DFT results

Cs₂SeI₄ [I4/mmm, no. 139] by HSE06 (remark: without LO-TO splitting) -> highest Γ-point phonon frequency 138 cm-1
PbSi₃CGe₃ [Amm2, no. 38] by r²SCAN -> electronic DOS in a window of about ±0.2 eV centered on the Fermi energy 0.236 states/eV per atom
Ca₂CdO₃ [P3̄m1, no. 164] by HSE06 -> theoretical smallest valence-to-conduction band gap at the same k-point 4.197 eV
Sc₄As₃Se [Cmmm, no. 65] by r2SCAN+SOC -> atomic volume 20 Å³/atom
BaNbBiO₆ [P312, no. 149] by r2SCAN+D3(BJ)-ATM -> E_f -2.3 eV atom⁻¹
AuCoPd₂As₂ [P4̄m2, no. 115] by HSE06 -> net spin moment 0.4 μB per atom
LaGaF6 [Fm-3m] by BEEF-vdW (remark: doubtful) -> harmonic average of the effective mass of holes over crystal directions 5.701 mₑ
Cs₃TeO₄H [P4̄3m, no. 215] by PBEsol -> K_0 19 GPa
ordered AlP₀.₄As₀.₆ [C2, no. 5] by GFN1-xTB (tight binding) -> atomic volume 21 Å³/atom
α-Sn [Fd3̄m, no. 227], at 1 GPa by LDA -> atomic volume 33 Å³/atom; vs lab value: Sn (Fd-3m) at ambient pressure: volume = 34.19 Å³/atom (diffraction)
Ca2SnSe2S2 [Pbam] by SevenNet-0 (machine-learned potential) -> atomic volume 25 Å³/atom
Pt2Ag [P-3m1] by PBEsol -> electronic DOS in a window of about ±0.2 eV centered on the Fermi energy 1.031 states/eV per atom, mean magnitude of the group velocity on the Fermi surface 4.470 10⁵ m/s, Drude ħω_p (rms average over x, y and z) 7.103 eV, unscreened plasma energy in the basal plane 7.703 eV, intraband plasma frequency ω_p (E ∥ c) 5.715 eV, direction-averaged resistivity scaling figure of merit (ρ_0λ) 6.119 10⁻¹⁶ Ω m²
TiCuAl₂ [P4/mmm, no. 123] by PET-OMAD-S (machine-learned potential) -> atomic volume 14 Å³/atom
Ag₄Al [Immm, no. 71], at 5 GPa by HSE06 -> lowest optical phonon frequency at Γ (imaginary shown as negative) 61.36 cm-1
AlN [P4₂/mnm, no. 136] by r²SCAN -> atomic volume 11 Å³/atom; vs lab value: AlN (P63mc): volume = 10.43 Å³/atom (diffraction)
ZrRh₂Cu [P4/mmm, no. 123] by LDA -> E_f -0.6 eV atom⁻¹